{"formula": "MgTe", "sg": "R-3m, no. 166", "case": "+0.5% biaxial strain in the (0001) plane", "xc": "DFT (LDA)", "lowest optical phonon at the zone centre (negative if imaginary) [cm⁻¹]": 64.30}
{"formula": "SrZnO2", "sg": "P3_121, no. 152", "case": "on the lattice of BaZnO2", "xc": "hybrid DFT (HSE06)", "calculated band gap [eV]": 3.44, "measured": "SrZnO2 (Pnma): band gap 3.95 eV (nanostructure, optical absorption edge)"}
{"formula": "VAg4", "sg": "C2/m, no. 12", "xc": "DFT-PBEsol", "net magnetic moment [μB per atom]": 0.00}
{"formula": "SrAu2Al", "sg": "R-3m, no. 166", "xc": "PET-MAD-S 1.6 (machine-learned potential)", "volume [Å³ per atom]": 23.6}
{"formula": "NbW2S4Te2", "sg": "Cm", "case": "at 3 GPa", "xc": "r²SCAN+D3(BJ)", "remark": "without LO-TO splitting", "highest zone-center phonon frequency [cm⁻¹]": 404}
{"formula": "WNb", "sg": "Fd-3m, no. 227", "xc": "DFT-PBEsol", "volume [Å³ per atom]": 16.4}
{"formula": "NbV2Fe3Ir3Ni3", "sg": "P-1, no. 2", "xc": "DFT (r2SCAN)", "remark": "doubtful", "net magnetic moment [μB per atom]": 0.44}
{"formula": "MgHf2Au3", "sg": "P4/mmm, no. 123", "case": "at 5 GPa", "xc": "DFT (r2SCAN)", "remark": "without LO-TO splitting", "highest zone-center phonon frequency [cm⁻¹]": 256}